Calculated properties

Within DFT (PBE), fcc gold is found to have a density of states within about 0.2 eV of the Fermi level of 0.292 states/eV per atom, a mean Fermi velocity of 13.25 10⁵ m/s, a shear modulus (Hill average) of 18.43 GPa, a Young's modulus (Hill average) of 52.97 GPa, an elastic constant C11 of 155.1 GPa and an elastic constant C12 of 133.5 GPa. As measured, it has a shear modulus of 27 GPa, a Young's modulus of 78 GPa (fcc), a C11 of 186 GPa (fcc, single crystal, 298 K) and a C12 of 157 GPa (fcc, single crystal, 298 K).
Within PBE+D3(BJ), LiAg$_2$Al$_2$ (P4/nmm) (remark: doubtful) is found to have a density of states within about 0.2 eV of the Fermi level of 0.403 states/eV per atom.
Within r2SCAN+rVV10, TiNbAl$_2$ (Fm$\bar{3}$m) is found to have a density of states within about 0.2 eV of the Fermi level of 0.854 states/eV per atom and a mean Fermi velocity of 3.673 10⁵ m/s.
SiNi$_3$ (Pm$\bar{3}$m) was studied in DFT (PBE) (remark: doubtful), where its density of states within about 0.2 eV of the Fermi level equals 0.458 states/eV per atom.
Within DFT-LDA, Nb (Im-3m) is found to have a density of states within about 0.2 eV of the Fermi level of 1.446 states/eV per atom and a mean Fermi velocity of 5.841 10⁵ m/s.
BC8 germanium was studied in DFT (PBE), where its density of states within about 0.2 eV of the Fermi level equals 0.199 states/eV per atom, its shear modulus (Hill average) equals 38.35 GPa, its Young's modulus (Hill average) equals 94.30 GPa, its energy relative to the diamond structure equals 135.4 meV/atom, its Poisson's ratio (Hill average) equals 0.230 and its Vickers hardness (empirical estimate) equals 5.791 GPa. In experiments on Ge (Fd-3m), the shear modulus is 54.5 GPa (isotropic aggregate from single-crystal elastic constants). In experiments on Ge (cubic, Fd-3m), the Poisson's ratio is 0.278. In experiments on Ge (diamond, Fd-3m), the Young's modulus is 136 GPa (isotropic polycrystal average) and the Knoop hardness is 800 kgf/mm² (298 K).
NbTi$_2$MoN$_4$ (P4/mmm) was studied in r2SCAN meta-GGA, where its density of states within about 0.2 eV of the Fermi level equals 0.520 states/eV per atom.
Within DFT-LDA, MoCrC$_2$S$_2$ (P2/m) is found to have a density of states within about 0.2 eV of the Fermi level of 0.499 states/eV per atom.